Simulation summary

wurtzite InAs (space group P63mc), -0.5% biaxial strain in the (11-20) plane | GFN1-xTB (tight binding) (remark: without LO-TO splitting) | highest optical phonon frequency at Γ 235 cm⁻¹ [observed: InAs (P63mc): highest zone-centre phonon = 217.2 cm⁻¹ (nanostructure, 78 K, Raman scattering)]
Gd₃CeO₄ (space group Amm2, #38), 10 GPa | r2SCAN | N(E_F) 0.519 states/eV per atom | DOS spin polarization near E_F 65.21 % | maximum local spin moment 6.993 Bohr magnetons
Si4CGe3 (space group Amm2), +0.5% uniaxial strain along [010] | MACE-MPA-0 (machine-learned potential) | E_strain 0.154 meV atom⁻¹ | longitudinal stress in uniaxial tension (+) or compression (−) 0.537 GPa
TiBiFe₂O₆ (space group R3, #146) | PBE | D(E) averaged from about 0.2 eV below to about 0.2 eV above E_F 0.734 states/eV per atom | DOS spin polarization near E_F 20.61 % | maximum local spin moment 3.528 Bohr magnetons
B2 caesium fluoride | PBE | single-crystal elastic constant C11 84.84 GPa | single-crystal elastic constant C12 7.20 GPa | single-crystal elastic constant C44 -2.50 GPa
HfZr₂TiN₂ (space group Amm2, #38) | PBE (remark: doubtful: it includes the strain energy of another functional's geometry) | E_f -1.25 eV per atom
Al4PAs3 (space group Pmm2), +2% biaxial strain in the (001) plane | GFN1-xTB (tight binding) | E_strain 4.239 meV atom⁻¹ | direction-averaged in-plane stress σ_ip (positive for tension) 1.529 GPa
LuInGa₂O₆ (space group P-3m1, #164), under biaxial strain of -1% in the (0001) plane | MS2 | theoretical minimum direct energy gap 1.876 eV
moganite (SiO2) (space group C2/c), +2% uniaxial strain along [001], other dimensions held | HSE06@PBE | theoretical minimum direct energy gap 7.912 eV [observed: unstrained SiO2 (P42/mnm): optical gap = 8.75 eV (single crystal, 290 K, optical absorption threshold)]
Na₂TiMoO₆ (space group P4/mmm, #123) | PBE | volume per atom 11.7 Å^3/atom
NbW₂MoS₈ (space group Pmm2, #25), under biaxial strain of +1% in the (010) plane | LDA | volume per atom 17.4 Å^3/atom
In₂Ga₆Te₃Se₅ (space group P3m1, #156), shear strain of +1.2% between the [1-100] and [0001] directions | SevenNet-0+D3(BJ) (machine-learned potential) | E_strain 0.074 meV atom⁻¹ | σ_shear 0.072 GPa
KScTi2O6 (space group Pmm2) | PBE | lattice constant a 3.491 Å | lattice parameter b 7.552 Å | cell parameter along the c axis 4.886 Å | mass density 3.554 g cm⁻³ | average nearest-neighbor distance 1.963 Å
InGaP2 (space group P3m1) | PBEsol | theoretical bandgap 0.51 eV [observed: InGaP2 (phase not stated): band gap = 1.8 eV]
GeSi₂O₆ (space group C222, #21) | PBEsol | theoretical minimum direct energy gap 4.374 eV
rock-salt VC (space group Fm-3m) | r2SCAN | volume per atom 9.0 Å^3/atom [observed: volume = 9.14 Å³/atom (diffraction)]
NaMgAs (space group P4/nmm, #129) | PBE+SOC | theoretical bandgap 0.98 eV
CaAl₂HfO₆ (space group R32, #155) | PBEsol | m_h* (harmonic average over directions) 0.918 m_0
SnSiC2 (space group Pmm2) | rev-vdW-DF2 | D(E) averaged from about 0.2 eV below to about 0.2 eV above E_F 0.341 states/eV per atom | mean Fermi velocity ⟨v_F⟩ 6.921 10⁵ m/s
Hg₃S₂Se (space group P3m1, #156) | PBE (remark: doubtful) | G_Hill 13.87 GPa | modulus of elasticity (Hill average) 37.88 GPa | single-crystal elastic constant C11 70.24 GPa | single-crystal elastic constant C12 38.42 GPa | single-crystal elastic constant C13 31.99 GPa | single-crystal elastic constant C33 78.90 GPa
Se (elemental selenium) (space group P3₁21, #152), under biaxial strain of -0.75% in the (0001) plane | PBE+D3 | E_strain 0.588 meV atom⁻¹ | direction-averaged in-plane stress σ_ip (positive for tension) -0.186 GPa
SnSi5 (space group P3m1), +1.2% biaxial strain in the (0001) plane | GFN1-xTB (tight binding) | E_strain 3.022 meV atom⁻¹ | direction-averaged in-plane stress σ_ip (positive for tension) 1.724 GPa
BeSiCO (space group Pm, #6) | HSE06@PBE | theoretical bandgap 1.15 eV
GaAl₂NAs₂ (space group P3m1, #156) | PBE | G_Hill 31.55 GPa | modulus of elasticity (Hill average) 83.74 GPa | single-crystal elastic constant C11 112.9 GPa | single-crystal elastic constant C12 71.77 GPa | single-crystal elastic constant C13 44.96 GPa | single-crystal elastic constant C33 181.6 GPa
B3P2As (space group I-4m2), -1% uniaxial strain along [100] | GFN1-xTB (tight binding) | volume per atom 12.2 Å^3/atom
MnGa6 (space group Cmcm), on the lattice of MnAl6 | PBEsol | D(E) averaged from about 0.4 eV below to about 0.4 eV above E_F 0.308 states/eV per atom
VZrS₂Se₂ (space group P3m1, #156), in the unit cell of HfZrS₂Se₂ | LDA | D(E) averaged from about 0.2 eV below to about 0.2 eV above E_F 0.540 states/eV per atom | DOS spin polarization near E_F 85.75 % | maximum local spin moment 1.158 Bohr magnetons
Nb₃Sn (niobium-three-tin) (space group Pm-3m, #221), 1.5 GPa | PBE | volume per atom 18.6 Å^3/atom [observed: Nb3Sn (Pm-3n) at ambient pressure: volume = 18.33 Å³/atom (diffraction)]
AuAgHg2 (space group Pmm2) | PBEsol | volume per atom 18.8 Å^3/atom
MgLi₂ (space group Fd-3m, #227), under biaxial strain of -1% in the (001) plane | MEAM (force field) | lowest optical-branch frequency at the BZ center (negative for an imaginary mode) -41.75 cm⁻¹
Hf₄Zr₄C₃N₅ (space group Cm, #8) | vdW-DF-C09 | volume per atom 12.0 Å^3/atom
Pb3Ge7 (space group R3m), on the lattice of Sn3Ge7 | SCAN | D(E) averaged from about 0.2 eV below to about 0.2 eV above E_F 0.126 states/eV per atom